HSE12 predicts that the titanium indium silicide TiInSi in Cmcm has a theoretical energy gap of 0.00 eV. GGA-PBEsol predicts that Ga₄BP₅ in I-4m2 has a bulk modulus B0 of 96 GPa. HSE predicts that the magnesium cadmium zinc selenide MgCd₂ZnSe₄ in P-42m has a theoretical minimum direct band gap of 2.105 eV and a reciprocal of the direction-averaged inverse hole effective mass of 0.350 m₀. HISS predicts that CaZr2SO8 in Cmmm has a polycrystalline transverse sound velocity of 4.735 km/s and a θD from the mean sound velocity of 703.4 K. r²SCAN gives 2-MnP₄ (-1% isotropic strain within the (010) plane) a V/N of 14.3 Å³/atom. Experiment gives unstrained MnP4 (P-1) a volume of 14.61 Å³/atom (diffraction). TPSS gives ordered Mg₀.₅Hg₀.₅Se in Pmn2₁ a theoretical minimum direct band gap of 0.730 eV. HSE predicts that Lu₄PAsBi₂ in P2/m has an E_f of -1.29 eV atom⁻¹. r²SCAN predicts that the lutetium rhodium antimonide Lu₂Rh₂Sb in Immm has an e-ph coupling constant of 0.369 and a conduction-electron mean free path at 300 K of 6.649 nm. HSE gives FeBa₂SbO₆ in Fm-3m (remark: not the ground state) an E_f of -2.22 eV atom⁻¹. r²SCAN gives LiBaTlSb2 in I-4m2 a ρ of 6.317 g cm⁻³, an average distance from each atom to its closest neighbor of 3.152 angstrom, a unit cell dimension a of 4.696 angstrom and an average distance from the Tl site to its 8 nearest neighbors of 3.168 angstrom. HSEsol gives the lithium radium antimonide Li₄RaSb₂ in R-3m (+1% isotropic strain within the (0001) plane) a theoretical minimum direct band gap of 1.618 eV, a strain energy of 1.292 meV atom⁻¹ and an avg. in-plane stress (+ = tension) of 0.803 GPa. GGA-PBEsol gives zinc-blende AlP in F-43m (-3% biaxial strain in the (111) plane) a total (electronic + ionic) dielectric constant of 10.4. Experimentally, unstrained AlP (zincblende, F-43m) has a static permittivity of 9.8. WC gives Cs2Na3LiP2 in Pm a reciprocal of the direction-averaged inverse hole effective mass of 1.047 m₀. LDA predicts that the Sr-Hf-Pd compound SrHfPd₂ in P4/mmm has an E_f of -0.68 eV atom⁻¹. HSE predicts that Ru₂LaSiAs in I4mm (+0.5% isotropic strain within the (001) plane) has a lowest Γ-point phonon frequency excluding acoustic modes (imaginary reported as negative) of 119.3 cm-1. r2SCAN+D4 predicts that orthorhombic MgSiN₂ in Pna2₁ (-0.8% isotropic strain within the (001) plane) has a theoretical minimum direct band gap of 5.396 eV. Experiment gives MgSiN2 (Pna21) a smallest direct gap of 6.35 eV (film, optical transmittance).